Computed values

compound	symmetry	system	functional	remark	calculated band gap [eV]	lab value
tantalum monophosphide	I4_1md, No. 109	(110) facet, 4.7 Å thick film	HSEsol	-	0.00	bulk TaP (I41md): band gap 0 eV (metallic, no gap)
TlInIBr	P4mm, No. 99	-	PBE0@PBE	-	2.90	-
TiSnS4	-	freestanding sheet	GGA-PBE	doubtful: the gap is so narrow that the bands may be crossed or inverted	0.06	-
Ta2O5	Pmmn	(010) surface, 6.5 Å film	rev-vdW-DF2	-	1.96	bulk Ta2O5 (phase not stated): band gap 3.85 eV (crystalline)